Simulation summary

vdW-DF-cx predicts that Y<sub>2</sub>Sc<sub>2</sub>O<sub>4</sub>(OH)<sub>2</sub>Se in R-3m, No. 166 has a cell volume per atom of 12.5 A^3/atom.

r2SCAN+rVV10 gives In<sub>3</sub>AsSe<sub>3</sub> in Pmm2, No. 25 a cell volume per atom of 29.2 A^3/atom.

DFT-HSE06 predicts that CaBiNiSbO<sub>6</sub> in Pc, No. 7 has a cell volume per atom of 12.1 A^3/atom.

r2SCAN+rVV10 predicts that Cs<sub>2</sub>HgO<sub>2</sub> in I4/mmm, No. 139 has a cell volume per atom of 27.4 A^3/atom. In experiments on it, the volume is 27.46 Å³/atom (diffraction).

DFT-r2SCAN predicts that Zr<sub>2</sub>AlN in Pmmn, No. 59 has a cell volume per atom of 15.9 A^3/atom.

r2SCAN+U gives NiAlCrGeO<sub>6</sub> in R3, No. 146 a cell volume per atom of 9.3 A^3/atom.

DFT-r2SCAN gives La<sub>4</sub>O<sub>5</sub>Te in I-4, No. 82 a cell volume per atom of 20.0 A^3/atom.

DFT-r2SCAN gives BAs<sub>3</sub>N in P1, No. 1 a cell volume per atom of 22.8 A^3/atom.

DFT-r2SCAN gives FeTaO<sub>4</sub> in P-42<sub>1</sub>m, No. 113 a cell volume per atom of 11.1 A^3/atom.

r2SCANh gives MgUZr<sub>22</sub>O<sub>24</sub>N<sub>16</sub> in Pm, No. 6 a cell volume per atom of 14.3 A^3/atom.

DFT-r2SCAN predicts that Mn<sub>2</sub>RhAu in P4/nmm, No. 129 has a cell volume per atom of 15.2 A^3/atom.

DFT-r2SCAN gives BiScO<sub>3</sub> in Pnma, No. 62 a cell volume per atom of 13.1 A^3/atom. Measurements on BiScO3 (C2) find a volume of 13.73 Å³/atom (diffraction).